First-principles data

compound	symmetry	system	theory	remark	ionization energy [eV]	measured
SnSiO4	P-421m, #113	(100) surface, thickness t = 6.7 Å	DFT (PBEsol)	-	7.72	-
wurtzite ZnTe	P63mc	(11-20) surface, 4.3 Å film	DFT-LDA	-	5.87	ZnTe (F-43m): ionisation energy = 5.79 eV
magnesium germanium nitride	P3m1, #156	(11-20) surface, thickness t = 8.1 Å	PBE+D3(BJ)	-	4.75	-
Ga2AlAs3 (gallium aluminum arsenide)	Imm2, #44	(010) surface, thickness t = 12.1 Å	PBE+D3	-	5.07	-
GaAlAs2	P3m1	(11-20) surface, 4.0 Å film	HSE06@PBE	-	6.04	-
Al4GeO8	C2/m, #12	(001) surface, thickness t = 22.7 Å	DFT (PBEsol)	-	6.66	-
Ba2BiTaO6	C2/m	(010) surface, 9.1 Å film	DFT (PBE)	-	4.47	-
MgCd2Te3 (magnesium cadmium telluride)	Imm2, #44	(010) surface, thickness t = 20.6 Å	DFT (PBEsol)	-	5.53	-
o-hafnium oxide	Pca21, #29	(100) surface, thickness t = 10.4 Å	HSE06@PBE	-	8.43	-
SnGeO4	P-421m, #113	(001) surface, thickness t = 12.2 Å	DFT (PBE)	-	5.80	-
roquesite (copper indium sulfide)	-	(110) surface, thickness t = 5.9 Å	DFT (PBE)	-	5.20	CuInS2 (I-42d): ionisation energy = 5.05 eV
Zr4S6TeSe	-	2D sheet	DFT (PBE)	-	5.47	-
1T-HfSe2	P-3m1	sheet, 2 layers	HSE06@PBE	-	5.90	-
rutile tin dioxide	-	(001) surface, thickness t = 8.0 Å	DFT (PBEsol)	-	6.46	SnO2 (rutile, P42/mnm): ionisation energy = 8.5 eV
Sc2AlN3 (scandium aluminum nitride)	Cmcm, #63	(001) surface, thickness t = 8.7 Å	DFT-LDA	-	3.89	-
ilmenite TiFeO3	R-3, #148	(10-11) surface, thickness t = 8.3 Å	r2SCAN meta-GGA	-	4.06	-
Cd2ZnSeTe2	P3m1, #156	(11-20) surface, thickness t = 8.8 Å	r2SCAN meta-GGA	-	5.62	-
Sn4TeS3Se4	P3m1	sheet, 1 layer	r2SCAN meta-GGA	-	6.26	-
cadmium chloride	R-3m, #166	2D sheet, 4-layer-thick film	DFT (PBE)	-	7.94	-
InAlP2 (indium aluminum phosphide)	P3m1, #156	(11-20) surface, thickness t = 6.0 Å	DFT-LDA	-	5.76	-
IGZO	R3m, #160	(11-20) surface, thickness t = 5.0 Å	DFT (PBEsol)	-	5.86	-
vacancy-ordered double perovskite Cs2PtBr6	Fm-3m	(110) surface, 15.0 Å film	DFT (PBEsol)	-	6.35	-
barium orthotitanate	I4/mmm, #139	(001) surface, thickness t = 6.7 Å	DFT (PBE)	-	3.31	-
MoSeTe	P63mc, #186	2D sheet, 2-layer-thick film	PBE+D3(BJ)	doubtful	4.18	-
CaCdGeP2	P63mc	(11-20) surface, 7.9 Å film	PBE0+D3(BJ)-ATM	doubtful: the step to a band edge, which was taken from another method's bands, may not hold here	5.24	-
Sn2GeSiO8	Cmm2	(100) surface, 9.6 Å film	RPBE	-	6.81	-
Zn2PI	R3m, #160	2D sheet, 2-layer-thick film	rev-vdW-DF2	doubtful	4.17	-
CaTiO2Te	P3m1, #156	(11-20) surface, thickness t = 5.5 Å	DFT (PBE)	-	4.34	-
SrCdF4 (strontium cadmium fluoride)	R-3m, #166	(11-20) surface, thickness t = 7.9 Å	DFT (PBEsol)	-	6.71	-
tellurobismuthite (bismuth telluride)	-	2D sheet, 2-layer-thick film	DFT-LDA	-	5.36	Bi2Te3 (R-3m): ionisation energy = 5.3 eV (photoemission threshold)
Zn3Pb2SiCl18	-	2D sheet	rSCAN	-	8.13	-
Pb5S4Te	I4/m, #87	(110) surface, thickness t = 6.7 Å	HSE06@PBE	-	4.48	-